First-principles data

* In2SeS, sheet: LDA (remark: without LO-TO splitting) top zone-centre optical mode 283 cm^-1
* orthorhombic K2SbNbO6 [Pmm2]: LAK electron band mass 0.27 mₑ
* orthorhombic MgZr2O5 [Cmcm]: rigid-ion Morse (force field) V/N 14 Å³ per atom
* tetragonal CaCu2SnSe4 [I-4]: MACE-MPA-0 (machine-learned potential) compression modulus 46 GPa
* Li5Ta4O8 [F-43m]: PW91 (remark: doubtful: the cells may differ in a second way, such as a distortion that only some of them made, so their differences needn't come from the stated change) mean density of states in a window of roughly ±0.4 eV centred on EF 0.382 states/eV per atom
* Si2CO6 [C2]: LDA harmonic mean of the directional hole effective masses 2.783 mₑ
* purple plague (AuAl2): EAM (force field) wavenumber of the lowest-lying optical phonon at the Brillouin zone centre (negative if imaginary) 166.5 cm^-1
* trigonal InScN2 [P3m1]: PET-MAD-S 1.6 (machine-learned potential) polycrystalline shear modulus in the Voigt-Reuss-Hill approximation 47.41 GPa, Hill Young's modulus EH 127.1 GPa, C11 220.9 GPa, C12 115.8 GPa, C13 105.9 GPa, C33 139.6 GPa
* rhombohedral GeSi4C5 [R3m]: PET-MAD-S 1.6 (machine-learned potential) C44 150.1 GPa
* monoclinic HfV2TiO8 [Pm], pressure: 8 GPa: rSCAN highest spin moment of any atom 1.044 μB
* orthorhombic SrNi2Nb2O9 [Aea2]: PBE+U a 5.674 Å, unit cell dimension b 26.53 Å, lattice parameter c 5.544 Å
* orthorhombic AuBiSn2O6 [Pmm2]: MACE-MPA-0 (machine-learned potential) V/N 15 Å³ per atom
* trigonal CuAu2In3 [P3m1]: RPBE (remark: doubtful: it includes the strain energy of another functional's geometry) enthalpy of formation 0.1 eV atom⁻¹
* trigonal TaWN2 [P3m1], +4.5% biaxial strain parallel to (0001): PBE strain along the (0001) plane normal -4.236 %
* GaN [P63/mmc]: rev-vdW-DF2 calculated lowest direct bandgap 1.632 eV; vs lab value: GaN (2H, P63mc): band gap = 3.39 eV (direct)
* orthorhombic Ag11CuSn4 [Fmm2], -3% biaxial strain parallel to (010): r2SCAN maximum distance from Ag to its first-shell neighbors 3.169 Å, strain along the (010) plane normal 3.998 %
* cubic Rb2SbBr6 [Fm-3m], -1% biaxial strain parallel to (001): PBEsol ρ 4.327 g/cm3, average nearest-neighbor distance ⟨dNN⟩ 2.906 Å, minimum first-shell coordination distance d_min of Sb 2.673 Å, maximum distance from Sb to its first-shell neighbors 2.682 Å, strain along the (001) plane normal 1.079 %
* orthorhombic CoPtSi2 [Pmm2]: AM05 calculated band gap 0.0 eV
* monoclinic Hg2P3 [C2/m]: SevenNet-0 (machine-learned potential) (remark: doubtful: it relaxed to a cell whose proportions differ from the given one's by over 8%) enthalpy of formation 0.0 eV atom⁻¹
* rhombohedral MgHgS2 [R3m]: rev-vdW-DF2 (remark: without LO-TO splitting) top zone-centre optical mode 345 cm^-1
* monoclinic Ga7AlP3As5 [Cm], -1.6% biaxial strain parallel to (001): PBEsol elastic strain energy 5.520 meV per atom, average in-plane stress (σxx + σyy)/2 (tensile > 0) -2.388 GPa
* sinoite (Si2N2O), +3% biaxial strain parallel to (001): PBE+D3(BJ) elastic strain energy 17.46 meV per atom, average in-plane stress (σxx + σyy)/2 (tensile > 0) 8.046 GPa
* Sn2GePb [P3m1]: WC V/N 33 Å³ per atom
* wurtzite GaP [P63mc], +3% biaxial strain in the (0001) plane: PBE V/N 22 Å³ per atom; vs lab value: unstrained GaP (F-43m): volume = 20.24 Å³/atom (diffraction)
* SnSSe, sheet: HSEsol calculated lowest direct bandgap 2.054 eV
* WZ GaAs, +2% (10-10) biaxial strain, out-of-plane dimension fixed: PBEsol (remark: doubtful: the gap is so narrow that the bands may be crossed or inverted) calculated band gap 0.1 eV; vs lab value: unstrained GaAs (phase not stated): band gap = 1.4 eV (n+ layer, rounded value)
* monoclinic In3AsSb2 [Cm], P1 site ordering, fraction of unlike pairs = 50%: LDA (remark: doubtful: it includes the strain energy of another functional's geometry) enthalpy of formation -0.1 eV atom⁻¹
* rhombohedral GaIn2AlO6 [R3]: SevenNet-l3i5 (machine-learned potential) V/N 11 Å³ per atom
* monoclinic NaCo5O3F5 [Cm]: PBE (remark: not the ground state) highest spin moment of any atom 2.478 μB
* monoclinic W2Mo2SeTe7 [Pm], -1.5% axial strain in the [010] direction: rev-vdW-DF2 a 6.087 Å, unit cell dimension b 3.455 Å, lattice parameter c 14.05 Å, ρ 8.610 g/cm3, average nearest-neighbor distance ⟨dNN⟩ 2.682 Å, minimum first-shell coordination distance d_min of Mo 2.563 Å
* orthorhombic Sn2SiGeO8 [Pmmm]: HSEsol calculated lowest direct bandgap 2.797 eV
* rhombohedral ZrTaSiN [R3m]: r2SCAN enthalpy of formation -0.8 eV atom⁻¹